Crystal, Symmetry, System, Functional, Remark, Volume [Å³/atom], experiment
SrAl2ZrO6, P4/mmm, -, AM05, -, 10.1, -
CaHfS₃, P3m1, -, PBE, -, 22.3, -
Rh₂NiAgAl₁₂, I4/mmm, at 8 GPa, MACE-MPA-0 (machine-learned potential), -, 14.4, -
Sn2PO4Cl, Ama2, +0.8% biaxial strain in the (001) plane, PBEsol, -, 17.5, unstrained Sn2PO4Cl (Ama2): volume 17.37 Å³/atom (diffraction)
Nb₂RuAg, P4/mmm, -, MACE-MPA-0 (machine-learned potential), -, 17.0, -
YNiSb, F-43m, -, LDA, -, 20.1, volume 20.96 Å³/atom (diffraction)
BaIrO3, Pm-3m, -, PBEsol, doubtful, 12.9, volume 13.79 Å³/atom (diffraction)
TiC, P6₃mc, -, MACE-MPA-0 (machine-learned potential), -, 11.2, TiC (Fm-3m): volume 10.13 Å³/atom (diffraction)